{"compound": "RuCu2Al3", "space_group": "Pmma", "method": "r2SCAN meta-GGA", "average DOS within approximately ±0.4 eV of the Fermi level [states/eV per atom]": 0.289}
{"compound": "ZrTa3C4", "space_group": "Pm-3m", "method": "DFT-LDA", "remark": "doubtful: it includes the strain energy of another functional's geometry", "energy of mixing ΔE_mix (reference states: TaC and ZrC, both in space group Fm-3m) [meV atom⁻¹]": -6.401}
{"compound": "CdBiO2Cl", "space_group": "P21/m", "system": "2D slab, N = 2 layers", "method": "PBE+D3(BJ)", "ionization potential (IP) [eV]": 7.1}
{"compound": "ordered GaTe0.5Se0.5", "space_group": "R3m", "system": "2D slab, N = 2 layers", "method": "HSE06@PBE", "calculated lowest direct bandgap [eV]": 1.611, "observed": "GaTe0.5Se0.5 (alloy, monoclinic, C2/m): band gap = 1.8 eV (nanostructure, photoluminescence)"}
{"compound": "PbSi2Ge3", "space_group": "Imm2", "system": "arsenic-for-germanium substitution (As_Ge) (next to 2 Pb and 2 Si), doped with 6.67% arsenic", "method": "r2SCAN meta-GGA", "average DOS within approximately ±0.4 eV of the Fermi level [states/eV per atom]": 0.144}
{"compound": "Al", "space_group": "Fm-3m", "method": "r2SCAN meta-GGA", "average DOS within approximately ±0.2 eV of the Fermi level [states/eV per atom]": 0.366, "mean Fermi speed [10⁵ m/s]": 14.92}
{"compound": "ScTaB4", "space_group": "Pmmm", "system": "neutral Ta vacancy, 24-atom cell, from the pure elements", "method": "DFT (PBEsol)", "E_f [eV]": 5.3}
{"compound": "BAlN2", "space_group": "Pmn21", "system": "(010) surface, 10.1 Å slab", "method": "RPBE", "remark": "doubtful: the gap is so narrow that the bands may be crossed or inverted", "calculated lowest direct bandgap [eV]": 0.267}
{"compound": "ZrMoN2", "space_group": "P-6m2", "method": "PET-OMAD-S (machine-learned potential)", "frequency of the lowest Γ-point optical mode (negative values denote imaginary frequencies) [1/cm]": 176.9}
{"compound": "α-cristobalite SiO2", "space_group": "P41212", "method": "r2SCAN meta-GGA", "E_form [eV/atom]": -3.1, "observed": "formation enthalpy = -909 kJ/mol (α-cristobalite, 298 K)"}
{"compound": "BaHfN2", "space_group": "R3m", "system": "(11-20) surface, 3.6 Å slab", "method": "DFT (PBE)", "calculated lowest direct bandgap [eV]": 1.015, "observed": "bulk BaHfN2 (P4/nmm): smallest direct gap = 2.18 eV (298 K, diffuse reflectance)"}
{"compound": "YbH2", "space_group": "Pnma", "method": "mBJ", "remark": "4f levels left out", "calculated max. energy gap near E_F [eV]": 4.994, "calculated electronic gap between occupied and empty levels [eV]": 4.994}
{"compound": "HfSiC2", "space_group": "R3m", "system": "(11-20) surface, 9.9 Å slab", "method": "rev-vdW-DF2", "ionization potential (IP) [eV]": 3.9}
{"compound": "Mg2ZnO3", "space_group": "Immm", "system": "+1.5% biaxial epitaxial strain on (001), i.e. {110} referred to the cubic parent cell", "method": "DFT (PBE)", "calculated max. energy gap near E_F [eV]": 2.806, "calculated electronic gap between occupied and empty levels [eV]": 2.806}
{"compound": "InAlN2", "space_group": "Pmn21", "system": "(010) surface, 5.9 Å film", "method": "DFT-LDA", "work function φ [eV]": 5.1}
{"compound": "In2AlAs2Sb", "space_group": "Imm2", "system": "(100) surface, 8.5 Å slab", "method": "PW91", "ionization potential (IP) [eV]": 4.9}
{"compound": "Ti2TaNbRu4", "space_group": "R-3m", "system": "neutral Ru-on-Ta antisite, 32-atom cell, from the pure elements", "method": "DFT (PBEsol)", "E_f [eV]": 1.1}
{"compound": "Sc4In2AlN7", "space_group": "R3m", "system": "neutral In vacancy (site 2 of 2), 42-atom cell", "method": "HSE06 hybrid DFT", "remark": "doubtful: the moment doesn't fit the electron count, so bands are partly filled on this k-mesh", "calculated max. energy gap near E_F [eV]": 1.602, "calculated electronic gap between occupied and empty levels [eV]": 0.000, "net spin magnetization integrated over the cell [μ_B]": 1.5, "max. atomic spin moment m_s [μ_B]": 0.398}
{"compound": "C15 TiCo2", "space_group": "Fd-3m", "method": "TPSS", "average DOS within approximately ±0.4 eV of the Fermi level [states/eV per atom]": 1.369}
{"compound": "trigonal Te", "space_group": "P3121", "system": "substitutional arsenic (As_Te), 1 out of 27", "method": "PBE+D3", "remark": "doubtful: it includes the strain energy of another functional's geometry", "substitution energy [eV]": 0.1}
{"compound": "CoNiGeSi", "space_group": "P21/m", "system": "(010) surface, 6.5 Å slab", "method": "DFT (PBEsol)", "work function φ [eV]": 4.7}
{"compound": "Pt2NiPdSi4", "space_group": "Pm", "method": "SCAN", "remark": "doubtful: it includes the strain energy of another functional's geometry", "energy of mixing ΔE_mix (reference states: PtNiSi2 and PtPdSi2, both in space group Pm) [meV atom⁻¹]": 2.831}
{"compound": "TiGeSb", "space_group": "P4/nmm", "system": "(100) surface, 7.4 Å slab", "method": "DFT (PBEsol)", "mean nearest-neighbor separation [Å]": 2.675, "film thickness measured between the outermost atomic centers [Å]": 5.600, "shortest interatomic distance [Å]": 2.571}
{"compound": "ordered In0.25Ga0.75N", "space_group": "P-43m", "method": "DFT (PBE)", "calculated density [g cm⁻³]": 6.176, "mean nearest-neighbor separation [Å]": 2.008, "unit-cell edge length a [Å]": 4.675, "avg. distance from In to its 4 NNs [Å]": 2.139, "avg. distance from Ga to its 4 NNs [Å]": 1.989}
{"compound": "arsenopyrite FeAsS", "system": "tin-for-arsenic substitution (Sn_As), 1 out of 12", "method": "DFT (PBEsol)", "substitution energy [eV]": 1.2}
{"compound": "4H-SiC", "system": "(10-10) surface, 8.0 Å layer with hydrogen surface passivation", "method": "HSE06@PBE", "calculated E_gap [eV]": 3.8, "observed": "bulk SiC (4H polytype, P63mc): band gap = 3.26 eV"}
{"compound": "zinc blende AlP", "space_group": "F-43m", "system": "arsenic-for-phosphorus substitution (As_P), 1 out of 16", "method": "DFT (PBEsol)", "unit-cell edge length a [Å]": 5.484, "⟨d⟩ from the doped site to its 4 NNs [Å]": 2.437, "volume change per atom [%]": 0.695}
{"compound": "Hf6C5", "space_group": "C2/m", "system": "neutral hydrogen interstitial (H_i), calculated in a cell of 33 atoms", "method": "r2SCAN meta-GGA", "average DOS within approximately ±0.4 eV of the Fermi level [states/eV per atom]": 0.224}
{"compound": "ordered GeTe0.25Se0.75", "system": "2D slab", "method": "PET-OMAD-S (machine-learned potential)", "E_form [eV/atom]": -0.1}
{"compound": "GeSiO4", "space_group": "Cmmm", "system": "Ga substituting for Ge, 1 in 4", "method": "DFT (PBE)", "unit-cell edge length a [Å]": 6.129, "unit cell dimension b [Å]": 6.256, "c [Å]": 2.809, "⟨d⟩ from the doped site to its 6 NNs [Å]": 1.956, "volume change per atom [%]": 1.244}
{"compound": "theta-Al2O3", "space_group": "C2/m", "system": "(001) surface, 16.4 Å slab", "method": "DFT (PBEsol)", "mean nearest-neighbor separation [Å]": 1.781, "film thickness measured between the outermost atomic centers [Å]": 15.42, "shortest interatomic distance [Å]": 1.715}
{"compound": "LiSrSbS3", "space_group": "P21/c", "method": "DFT (PBE)", "unit-cell edge length a [Å]": 6.004, "unit cell dimension b [Å]": 12.37, "c [Å]": 8.083, "calculated density [g cm⁻³]": 3.458, "mean nearest-neighbor separation [Å]": 2.583, "cell angle beta (conventional cell) [deg]": 91.03, "observed": "a = 5.93, b = 12.326, c = 7.941 Å (single crystal, 296 K, single-crystal X-ray diffraction, on the paper's own axes)"}